Calculated properties

| compound | space group | system | experimental value | theory | result |
|---|---|---|---|---|---|
| TaNbCN | P3m1 | -0.5% biaxial strain in the (0001) plane | - | DFT-PBE | cell parameter a 3.020 Å; cell parameter along the c axis 5.512 Å; calculated density 11.44 g/cc; mean nearest-neighbor separation 2.211 Å; minimum first-shell distance around C 2.201 Å; longest C–X distance (X = first-shell neighbor) 2.204 Å |
| Janus SnSSe | - | biaxial ε$_{∥}$ = -0.5%, (0001) plane | - | PBE+D3(BJ) | cell parameter a 3.736 Å; cell parameter along the c axis 5.934 Å; calculated density 5.319 g/cc; mean nearest-neighbor separation 2.638 Å; minimum first-shell distance around Sn 2.610 Å; longest Sn–X distance (X = first-shell neighbor) 2.695 Å |
| CuFePt$_{2}$F$_{12}$ | P-1 | uniaxial strain ε = -0.75% along [100] | - | DFT-PBEsol | cell parameter a 5.029 Å; length of lattice vector b 5.449 Å; cell parameter along the c axis 8.764 Å; calculated density 6.024 g/cc; mean nearest-neighbor separation 1.955 Å; minimum first-shell distance around Cu 2.016 Å |
| TiBrCl | P4/nmm | - | - | DFT-PBE | cell parameter a 4.582 Å; cell parameter along the c axis 6.459 Å; calculated density 3.998 g/cc; mean nearest-neighbor separation 2.791 Å |
| Ta$_{2}$Mo$_{3}$Co$_{3}$ | Amm2 | - | - | DFT-PBE | cell parameter a 4.384 Å; length of lattice vector b 5.217 Å; cell parameter along the c axis 10.18 Å; calculated density 11.79 g/cc; mean nearest-neighbor separation 2.582 Å; minimum first-shell distance around Co 2.576 Å |
| monoclinic ZrO$_{2}$ | P2$_{1}$/c | biaxial ε$_{∥}$ = -0.8%, (100) plane | ZrO2 (P21/c): a = 5.148, b = 5.203, c = 5.316 Å (on the paper's own axes); unstrained ZrO2 (baddeleyite, P21/c): density 5.82 g/cm³ (measured specific gravity, natural mineral) | DFT-PBE | cell parameter a 5.223 Å; length of lattice vector b 5.203 Å; cell parameter along the c axis 5.337 Å; calculated density 5.725 g/cc; mean nearest-neighbor separation 2.090 Å; minimum first-shell distance around Zr 2.056 Å |
| TiMoN$_{2}$ | P-6m2 | uniaxial strain ε = +1.5% along [0001] | - | DFT-PBE | cell parameter a 2.871 Å; cell parameter along the c axis 11.22 Å; calculated density 7.127 g/cc; mean nearest-neighbor separation 2.162 Å; minimum first-shell distance around N 2.138 Å; longest N–X distance (X = first-shell neighbor) 2.202 Å |
| ordered AlP$_{0.5}$As$_{0.5}$ | R3m | uniaxial strain ε = +1.5% along [11-20] | - | DFT-PBE | cell parameter a 3.972 Å; cell parameter along the c axis 19.41 Å; calculated density 2.973 g/cc; mean nearest-neighbor separation 2.410 Å; minimum first-shell distance around P 2.387 Å; longest P–X distance (X = first-shell neighbor) 2.427 Å |
| beta-Si$_{3}$N$_{4}$ | P6$_{3}$/m | biaxial ε$_{∥}$ = +1.5%, (0001) plane | unstrained Si3N4 (β, P63/m): a = 7.607, c = 2.911 Å, density 3.2 g/cm³ (whisker) | DFT-PBEsol | cell parameter a 7.748 Å; cell parameter along the c axis 2.893 Å; calculated density 3.098 g/cc; mean nearest-neighbor separation 1.749 Å; minimum first-shell distance around Si 1.748 Å; longest Si–X distance (X = first-shell neighbor) 1.760 Å |
| LaCo$_{9}$Si$_{4}$ | I4/mcm | - | a = 7.833, c = 11.566 Å (tetragonal LaFe9Si4-type, single crystal, 300 K, single-crystal X-ray diffraction) | DFT-PBE | cell parameter a 7.758 Å; cell parameter along the c axis 11.51 Å |
| GeSn5N8 | Pm | +3% biaxial strain in the (001) plane | - | DFT-PBE | cell parameter a 8.962 Å; length of lattice vector b 3.511 Å; cell parameter along the c axis 8.713 Å; calculated density 5.519 g/cc; mean nearest-neighbor separation 2.010 Å; minimum first-shell distance around Ge 1.862 Å |
| HfPtSi$_{2}$ | Pmn2$_{1}$ | biaxial ε$_{∥}$ = -2.4%, (001) plane | - | DFT-PBE | cell parameter a 4.005 Å; length of lattice vector b 5.632 Å; cell parameter along the c axis 5.451 Å; calculated density 11.61 g/cc; mean nearest-neighbor separation 2.550 Å; minimum first-shell distance around Pt 2.488 Å |
| Fe$_{2}$Pt$_{3}$Pd$_{3}$ | Cmmm | pressurized to 20 GPa | - | DFT-PBE | cell parameter a 7.610 Å; length of lattice vector b 7.578 Å; cell parameter along the c axis 3.787 Å; calculated density 15.45 g/cc; mean nearest-neighbor separation 2.676 Å; mean Pd-site bond distance (CN = 12) 2.682 Å |
| Zn2SSe | P3m1 | +1% biaxial strain in the (0001) plane | - | DFT-PBEsol | cell parameter a 3.920 Å; cell parameter along the c axis 6.340 Å; calculated density 4.759 g/cc; mean nearest-neighbor separation 2.360 Å; minimum first-shell distance around Zn 2.325 Å; longest Zn–X distance (X = first-shell neighbor) 2.450 Å |
| LaAgTa$_{2}$O$_{7}$ | I-4m2 | - | - | DFT-PBEsol | cell parameter a 3.885 Å; cell parameter along the c axis 21.15 Å; calculated density 7.500 g/cc; mean nearest-neighbor separation 2.033 Å |
| LuSi$_{2}$TaO$_{8}$ | I-4 | - | - | DFT-PBE | cell parameter a 4.743 Å; cell parameter along the c axis 10.60 Å; calculated density 7.519 g/cc; mean nearest-neighbor separation 1.745 Å; minimum first-shell distance around O 1.664 Å; longest O–X distance (X = first-shell neighbor) 1.671 Å |